DFT results

Within r2SCAN+rVV10, the (31-1) surface plane of Fe5Ge2 (C2/m, monoclinic) is found to have a surface energy σ of 1.87 J m⁻².
Within r2SCAN+rVV10, Sb4SiS8 (F-43m, cubic) is found to have a calculated band gap of 1.20 eV.
In the lab, Ca2SnO4 (Pbam) shows a bulk modulus of 125 GPa (orthorhombic Pb2PtO4-type, 300 K, high-pressure synchrotron powder XRD). Within DFT (r2SCAN), Ca2SnO4 (Pbam) is found to have a compression modulus of 132 GPa.
The (02-21) surface plane of NBT (R3, rhombohedral) was studied in DFT (r2SCAN), where its surface energy σ equals 0.89 J m⁻².
Within DFT (r2SCAN), the (100) surface plane of trimagnesium dinitride (Pn-3m, cubic) (a different cut) (remark: may be polar) is found to have a surface energy σ of 1.59 J m⁻².
Within DFT (r2SCAN), V5Ga2C3 (R-3m, rhombohedral) is found to have a G of 143 GPa and a Young's modulus of 348 GPa.
CaVO2 (R-3m, rhombohedral) (u: 9.0, double counting: following, bands: r2scan, kelvin: 600) was studied in r2SCAN+DMFT at 600 K with U = 9 eV, where its smaller of the magnetic-ion shares of the valence and conduction band edge states in DMFT, taken as 0 when no gap exists or a wide band sets it equals 51 %.
The (011) surface plane of Fe13Pt3 (Amm2, orthorhombic) was studied in DFT (r2SCAN), where its surface energy σ equals 2.28 J m⁻².
Within DFT (r2SCAN), B2 ScAl (Pm-3m) is found to have a ρ of 3.12 g cm⁻³, an E_compound − E_competing phases of 6 meV per atom, a cohesive energy Ec of 4.28 eV per atom and a DOS at the Fermi level of 0.36 per eV per atom.
Within DFT (r2SCAN), MgSeO3 (Pnma) is found to have a G of 62 GPa and a Young's modulus of 152 GPa.
The (101) surface plane of Fe5Co4Ge (C2/m, monoclinic) was studied in DFT (r2SCAN), where its surface energy σ equals 2.39 J m⁻².
The (101) surface plane of Al2CTe (I-42d, tetragonal) was studied in DFT (r2SCAN), where its ionization potential equals 4.68 eV.
Within DFT (r2SCAN), wurtzite-derived zinc silicon nitride is found to have a volume per atom of 10.3 Å^3/atom.
Within AFQMC on cohesion (with the RPA's size correction), β-tellurium(I) iodide is found to have a cohesive energy from auxiliary-field quantum Monte Carlo of 1.98 eV per atom and a fraction of the cohesive energy due to electron correlation of 92 %.
Na3PdIn3O8 (C2/m, monoclinic) was studied in hybrid DFT (HSE06), where its calculated lowest direct bandgap equals 2.75 eV.
In the lab, GeSeS (β) shows a density of 3.6 g/cm³ (after shock compression). Within DFT (r2SCAN), GeSeS (P21/c, monoclinic) is found to have a ρ of 3.70 g cm⁻³, an E_compound − E_competing phases of 8 meV per atom and a cohesive energy Ec of 3.47 eV per atom.
Within hybrid DFT (HSE06), CuGa2AsSe2 (I-4m2, tetragonal) is found to have a calculated band gap of 0.94 eV.
Ba2TiS4 (Pnma, orthorhombic) was studied in r2SCAN+rVV10, where its ρ equals 3.92 g cm⁻³, its E_compound − E_competing phases equals -5 meV per atom and its cohesive energy Ec equals 5.24 eV per atom.
Experimentally, PbS (Fm-3m) has a density of 7.5 g/cm³ (cubic) and a cohesive energy of 137 kcal/mol. galena (lead sulphide) (Fm-3m, cubic) was studied in DFT (r2SCAN), where its ρ equals 7.45 g cm⁻³, its E_compound − E_competing phases equals -367 meV per atom and its cohesive energy Ec equals 3.55 eV per atom.
Pt2Bi3 (P63/mmc, hexagonal) was studied in DFT (r2SCAN), where its compression modulus equals 103 GPa.
Within hybrid DFT (HSE06), Al5As3S3 (Pmm2) is found to have a calculated band gap of 2.30 eV.
Pt2TlBi (P-6m2, hexagonal) was studied in rev-vdW-DF2, where its E_f equals -0.16 eV per atom.
Within DFT (r2SCAN), Tc2Ge (I4/mmm) is found to have a ρ of 10.68 g cm⁻³, an E_compound − E_competing phases of 10 meV per atom, a cohesive energy Ec of 5.58 eV per atom and a DOS at the Fermi level of 0.50 per eV per atom.
Within DFT (r2SCAN), Pb4Hf3TeO13 (R3m) is found to have a ρ of 9.22 g cm⁻³, an E_compound − E_competing phases of -11 meV per atom and a cohesive energy Ec of 5.68 eV per atom.